DFT results

At the PBE level, rhombohedral antimony (#166) ((11-20) biaxial strain, ε = +1.5%) shows a theoretical band gap of 0.0 eV. Experimentally, unstrained Sb (amorphous) has a band gap of 0.1 eV.
At the PBE level, In2GaN3 (#8) (remark: doubtful: the gap is so narrow that the bands may be crossed or inverted) shows a theoretical band gap of 0.1 eV.
At the PBE+SOC level, HfSiC2 (#186) ((10-10) biaxial strain, ε = +0.5%) shows a theoretical band gap of 1.0 eV.
At the HSE06@PBE level, ordered Sn0.5Ge0.5SSe (#10) shows a theoretical band gap of 0.8 eV.
At the PBE0@PBE level, ZrSi2O6 (#21) (+4.5% [001]/[100] shear strain) shows a theoretical band gap of 7.5 eV.
According to LDA, barium monosilicide (#63) has a theoretical band gap of 0.0 eV.
According to PBEsol, zirconium nitride (#225) (at p = 9 GPa) has a theoretical band gap of 0.0 eV. As measured, ZrN (Fm-3m) at ambient pressure has a band gap of 0 eV (a metal, no gap).
At the PBEsol level, tetragonal perovskite barium titanate shows a theoretical band gap of 1.8 eV. When BaTiO3 (P4mm) is measured, the band gap is 3.2 eV (tetragonal, approximate).
According to r2SCAN+rVV10, ordered Mg0.25Zn0.75O (#25) (at p = 10 GPa) has a theoretical band gap of 1.8 eV. When Mg0.25Zn0.75O (alloy, wurtzite, P63mc) is measured, the band gap is 3.8 eV (film, 300 K, optical absorption).
According to PBEsol, Ti5Nb (Pmm2) (-1% biaxial strain in the (001) plane) has a theoretical band gap of 0.0 eV.
According to PBEsol, CaZnO2 (P3m1) has a theoretical band gap of 1.4 eV.
According to WC, ordered In0.5Ga0.5AlO3 (#146) (under uniaxial strain of +4.5% in the [1-100] direction) has a theoretical band gap of 2.7 eV.
According to revPBE+D3, Cd3F2Br2Cl2 (#69) has a theoretical band gap of 2.2 eV.
At the GFN1-xTB (tight binding) level, ordered Si0.5Ge0.5 (#8) ((010) biaxial strain, ε = -0.8%) shows a theoretical band gap of 0.2 eV. When Si0.5Ge0.5 (alloy, amorphous) is measured, the optical gap is 1.43 eV (film, hydrogenated a-Si,Ge:H, about 50 at.% Ge, magnetron sputtered, Tauc plot).
At the PBE0@PBE level, rock-salt CsCl (Fm-3m) (on the lattice of CsBr) shows a theoretical band gap of 6.7 eV. As measured, unstrained CsCl (CsCl type, Pm-3m) has a band gap of 8.3 eV (mostly low-temperature values).
At the HSE06@PBE level, KZnP (#194) ((0001) biaxial strain, ε = -1%) shows a theoretical band gap of 1.7 eV.